Calculated properties

Within r2SCAN+rVV10, SbTe₃ (#12) is found to have a formation energy of -0.06 eV per atom.

Within HSE06, Zn₂AgTlO₄ (#166) is found to have a calculated VBM–CBM gap of 1.31 eV.

Sc₂Si₂N₄Se (#14) was studied in r2SCAN+rVV10, where its D_calc equals 3.98 g/cm³, its decomposition energy ΔEd (compound minus competing phases) equals 164 meV atom⁻¹ and its cohesive energy of the solid equals 6.01 eV per atom.

PtMnMgCuSe₄ (#156) was studied in r2SCAN+rVV10 (remark: the magnetic order is undecided), where its magnetization M equals 0.50 μ_B/atom.

Within r2SCAN+rVV10, Zn₃O₂Te (#139) is found to have a magnetization M of 0.00 μ_B/atom.

La4Mn3AlSi4B12 (C222) was studied in r2SCAN, where its modulus of rigidity (G) equals 97 GPa and its elastic modulus equals 231 GPa.

NbInBiTe₅ (#143) was studied in r2SCAN+rVV10 (remark: the magnetic order is undecided), where its maximum atomic magnetic moment μ_max equals 0.26 μ_B, its μ_0M_s equals 0.01 T, its magnitude of the spin polarization at the Fermi level equals 2 % and its energy of the lowest non-ferromagnetic order relative to the ferromagnetic state equals 0.0 meV per magnetic atom.

Within diffusion Monte Carlo on cohesion (with LDA's fixed nodes), zinc-blende beryllium sulfide (#216) is found to have an E_coh (DMC) of 4.42 eV per atom. Experiment gives it a cohesive energy of 199.7 kcal/mol.

Within r2SCAN+rVV10, IrZrPtS₅ (#6) is found to have a mean atomic volume of 19.5 Å3/atom.

Al₉Fe₆Ge (#99) was studied in r2SCAN, where its modulus of rigidity (G) equals 106 GPa and its elastic modulus equals 246 GPa.

Ba2IrO5 (Pnma) was studied in r2SCAN, where its mean atomic volume equals 15.1 Å3/atom.

Be₄FeTi (#216) was studied in r2SCAN, where its bulk elastic modulus equals 138 GPa.

SnIrNi (#194) was studied in r2SCAN, where its magnetization M equals 0.00 μ_B/atom.

Be₂BCN (#59) was studied in HSE06, where its calculated VBM–CBM gap equals 2.14 eV.

Ga₅C (#119) was studied in r2SCAN, where its mean atomic volume equals 16.3 Å3/atom.

Within r2SCAN, Ga₂Ni₂Cr (#129) is found to have a formation energy of -0.27 eV per atom.

Li23(O2)24 (C2/m) was studied in r2SCAN, where its mean atomic volume equals 9.3 Å3/atom.

Within r2SCAN, W₂CuO₆ (#51) is found to have a mean atomic volume of 13.4 Å3/atom.

AuScTe3 (P1) was studied in r2SCAN+rVV10, where its mean atomic volume equals 28.0 Å3/atom.

Within HSE06+D3, AgRuO₅P (#15) is found to have a maximum atomic magnetic moment μ_max of 0.89 μ_B and a μ_0M_s of 0.00 T.

OsCrCa₂O₆ (#14) was studied in r2SCAN, where its D_calc equals 6.25 g/cm³, its decomposition energy ΔEd (compound minus competing phases) equals -35 meV atom⁻¹ and its cohesive energy of the solid equals 5.72 eV per atom.

MgBa₂C₆O₆N₆ (#148) was studied in r2SCAN, where its mean atomic volume equals 11.4 Å3/atom. As measured, it has a volume of 11.37 Å³/atom (153 K, diffraction).

Within r2SCAN, GaAg₂BO₄ (#166) is found to have a mean atomic volume of 12.7 Å3/atom.

Within r2SCAN+rVV10, NiScAlS4 (Pnma) is found to have a maximum atomic magnetic moment μ_max of 1.45 μ_B, a μ_0M_s of 0.00 T and an energy of the lowest non-ferromagnetic order relative to the ferromagnetic state of -3 meV per magnetic atom.